Calculated properties

Li2HgSBr2 in Cmc2_1, #36 / r2SCAN+rVV10 / net magnetic moment μ 0.00 μB/atom
PdBi in P2_13, #198 / r²SCAN / net magnetic moment μ 0.00 μB/atom
Fe3Ge in Fm-3m / r²SCAN / net magnetic moment μ 1.79 μB/atom; vs experiment: saturation moment per atom = 1.323 μB (saturation magnetisation)
Cd5Se4I2 in P-4m2, #115 / optB86b-vdW / net magnetic moment μ 0.00 μB/atom
BaIn2Sb2 in P-6m2, #187 / r2SCAN+rVV10 / net magnetic moment μ 0.00 μB/atom
ScCrC2 in P6_3/mmc, #194 / LDA / net magnetic moment μ 0.00 μB/atom
LaAgTi2O6 in R3, #146 / r²SCAN / net magnetic moment μ 0.00 μB/atom
NaTcP2 in P63/mmc / r²SCAN / net magnetic moment μ 0.00 μB/atom